Calculated properties

[HSE] Nb-Hf compound Nb5Hf [#12]: calculated VBM–CBM gap = 0.00 eV
[HSE] ZrAu4 [I4/m]: calculated VBM–CBM gap = 0.00 eV
[HSE] BaSi2 [P6/mmm], -2% biaxial strain in the (11-20) plane: mean atomic volume = 24.4 A^3/atom; vs expt.: unstrained BaSi2 (P6/mmm): volume 26.87 Å³/atom (diffraction)
[r²SCAN] AuBiOTe [#129]: mean atomic volume = 21.1 A^3/atom
[GGA-PBEsol] LaYCu2Se4 (lanthanum yttrium copper selenide) [#164] (remark: without LO-TO splitting): highest-frequency Γ mode without LO–TO splitting = 333 cm^-1
[r²SCAN] ScB4N5 [#119]: mass density = 3.649 g/cm³, mean nearest-neighbour (NN) spacing = 1.639 angstrom, unit-cell edge length a = 2.679 angstrom, lattice parameter c = 20.06 angstrom, avg. NN distance at the B site (4 neighbors) = 1.603 angstrom
[GGA-PBEsol] TaNbW8Mo2 [P-1]: mean atomic volume = 15.9 A^3/atom
[PET-MAD-S 1.6 (machine-learned potential)] PdCu2Sn2 [P-6m2]: bulk modulus B = 102 GPa